Computed values

At the HSE06 level, Sr₂CaTcO₆ (I4/m) shows a theoretical band gap of 0.00 eV.
At the HSE06 level, Hf₃Mn₂Fe(101) (P4/mmm) (11.8 Å film) shows a theoretical band gap of 0.00 eV.
At the HSE06 level, Nb₆Ni₇ μ phase(101̄1) (12.4 Å film) shows a theoretical band gap of 0.00 eV.
At the HISS level, MgTl₂SiTe₄ (I4̄2m) shows a theoretical band gap of 1.25 eV.
At the HSE06 level, the (10-10) surface of MgSc4PtCu2 (R-3m) (5.4 Å film) shows a theoretical band gap of 0.00 eV.
According to PBEsol, Cu₄Zn₃Al₂(101̄0) (P3̄m1) (7.2 Å film) has a theoretical band gap of 0.00 eV.
According to HSE06, Mn₃Ni₂ (P4/mmm) has a theoretical band gap of 0.00 eV.
According to HSE12, Mg₂Zn₂S₃Te(010) (Cm) (4.0 Å film) has a theoretical band gap of 4.36 eV.
According to PBEsol+D3, Ga2Te5 (Cmc21) has a theoretical band gap of 0.82 eV. Experiment gives Ga2Te5 (I4/m) a smallest direct gap of 1.36 eV (film, optical absorption corrected for scattering).
At the HSE06 level, V16ON (Cmmm) shows a theoretical band gap of 0.00 eV.
At the HSE06 level, CoGeTe(001) (Pbca) (5.5 Å film) shows a theoretical band gap of 0.60 eV. Measurements on bulk CoGeTe (orthorhombic, Pbca) find a band gap of 0.6 eV (approximate).
According to HISS, Pd₃CuAgSb (Pm) has a theoretical band gap of 0.00 eV.
At the HSE06 level, LaCN₂F(100) (Cmcm) (7.7 Å film) shows a theoretical band gap of 4.47 eV.
At the PBEsol level, RhNi₄ (I4/mmm) shows a theoretical band gap of 0.00 eV.
According to HISS, BaIrSO (P21/m) has a theoretical band gap of 0.00 eV.
According to PBEsol0, Li₄Ge₂S₅O (Cm) has a theoretical band gap of 2.24 eV.